Crystal, Space group, Case, experiment, Theory, Average volume per atom [Å3/atom]
Ba2La2AsP, Imma, -, -, r2SCAN+rVV10, 32.0
Y4AsP2Te, Cmmm, -, -, MS0, 24.9
NbNi2Zn, P4/mmm, -, -, DFT-LDA, 12.2
nickel germanide, Pm-3m, -, NiGe (Pnma): volume 13.40 Å³/atom (diffraction), DFT-LDA, 12.3
ordered In0.25Al0.75As, Cm, -, -, HSE06 hybrid DFT, 24.2
chalcopyrite CuInS2, I-42d, -, volume 21.20 Å³/atom (diffraction), PET-OMat-S (machine-learned potential), 21.7
molybdenum diarsenide, C2/m, -, MoAs2 (C2): volume 16.77 Å³/atom (diffraction), GGA-PBEsol, 16.6
Ba3Ca3Bi2SbH3, R32, P = 4 GPa, -, HSE03, 26.4